Calculated properties

Li₂ZnO₂ in C2 was studied in DFT-r2SCAN, where its magnetization M equals 0.00 μ_B/atom. Ca2YTe3 in P63/mcm was studied in DFT-PBE, where its volume equals 31.9 A^3/atom. HfNI in R-3m was studied in DFT-HSE06, where its theoretical minimum direct band gap equals 2.99 eV. Within r2SCAN+rVV10, NaMn₂SbTe in P4/nmm is found to have a magnetization M of 0.00 μ_B/atom. K₂PtAs₂ in Cmcm was studied in DFT-r2SCAN, where its volume equals 28.1 A^3/atom. Within r2SCAN+U, SrCa₃FeO₅ in P2/m is found to have an E_f of -2.82 eV per atom. CoMnF₄ in P2/m was studied in r2SCAN+U, where its magnetization M equals 0.83 μ_B/atom. Within DFT-r2SCAN, Li₃Fe₂O₅ in C2/m is found to have a magnetization M of 0.70 μ_B/atom. Within r2SCAN+rVV10 with independent particles and HSE06's gap, ordered Sc₂I₁.₅Cl₁.₅ in Cm (gap: HSE06, wavelength: 589, thickness: 500) is found to have a high-frequency dielectric constant ε∞ in the independent-particle approximation of 7.47. Within r2SCAN+D4, LuBr₃ (lutetium tribromide) in R3̄ is found to have an E_f of -2.08 eV per atom. Within r2SCAN+U+rVV10, CsCrCl₃ (cesium trichlorochromate(II)) in Pm3̄m is found to have an E_f of -1.78 eV per atom. PbZrO3 in R3c (compare: mixture) was studied in DFT (LDA), where its V_LDA equals 13.83 A^3/atom and its LDA-calculated formation enthalpy ΔHf at 0 K equals -2.770 eV per atom. As measured, PbZrO3 (Pbam) has a volume of 14.25 Å³/atom (300 K, diffraction). Within r2SCAN+rVV10, BiInO₃ (bismuth indate) in R3̄ is found to have a calculated density of 7.93 g/cm^3, a decomposition energy ΔEd (compound minus competing phases) of 79 meV atom⁻¹ and an E_coh of 4.30 eV per atom. Within r2SCAN+rVV10, KN3 in R-3m is found to have a volume of 19.7 A^3/atom. Measurements on KN3 (I4/mcm) find a volume of 16.62 Å³/atom (diffraction). Within DFT-PBE, Y₂ScB₅ in Cmcm is found to have a volume of 12.8 A^3/atom. Within r2SCAN+rVV10, CsK₂Bi in P6₃mc is found to have a volume of 48.3 A^3/atom. Within G0W0 from r2SCAN (with r2SCAN's spin-orbit coupling added), AuScO₂ in R3̄m is found to have a theoretical minimum direct band gap (G0W0+SOC) of 3.15 eV and a theoretical energy difference between the lowest direct and fundamental quasiparticle gaps (G₀W₀ including spin–orbit coupling) of 0.00 eV. Within DFT (LDA), WMoNi2Ir2 in P21/m is found to have a calculated density of 16.62 g/cm^3 and a total DOS at the Fermi energy of 0.95 per eV per atom. GdAuSn in Pnma was studied in DFT-r2SCAN, where its magnetization M equals 2.47 μ_B/atom. Ti₂Rh₂In in P4/mbm was studied in DFT-r2SCAN, where its magnetization M equals 0.00 μ_B/atom. RbCu₂Br₃ in Cmcm was studied in r2SCAN+rVV10, where its calculated density equals 4.62 g/cm^3, its decomposition energy ΔEd (compound minus competing phases) equals 5 meV atom⁻¹ and its E_coh equals 3.15 eV per atom. AgSbSe₂ (silver antimony diselenide) in R3̄m was studied in DFT-r2SCAN, where its magnetization M equals 0.00 μ_B/atom. BaMgZnBi₂ in P3m1 was studied in HSE06+D3, where its E_f equals -0.61 eV per atom. Within r2SCAN+rVV10, K₃TeF in Pm3̄m is found to have a calculated density of 3.09 g/cm^3, a decomposition energy ΔEd (compound minus competing phases) of -57 meV atom⁻¹ and an E_coh of 3.20 eV per atom. LaNi4Cu in P-6m2 was studied in DFT-r2SCAN, where its calculated density equals 8.51 g/cm^3, its decomposition energy ΔEd (compound minus competing phases) equals 2 meV atom⁻¹, its E_coh equals 4.63 eV per atom and its total DOS at the Fermi energy equals 0.74 per eV per atom. Within DFT-r2SCAN, Ti₅Sn₂Si in I4/mcm is found to have a volume of 17.4 A^3/atom. Within DFT-HSE06, KCrO2F3 in Pmm2 is found to have a theoretical band gap of 2.78 eV. ReTeSe in F-43m was studied in DFT-r2SCAN, where its volume equals 22.7 A^3/atom. CsTlF₂ in P2₁/m was studied in r2SCAN+rVV10, where its volume equals 23.3 A^3/atom. Within DFT-r2SCAN, Li₂CaBeN₂ in Pnnm is found to have an E_f of -0.85 eV per atom. Within DFT-PBE, K₃CrO₄ (potassium chromate(V)) in I4̄2m is found to have a magnetization M of 0.12 μ_B/atom. TlFeO₂ in Ima2 was studied in r2SCAN+U+rVV10, where its E_f equals -1.33 eV per atom.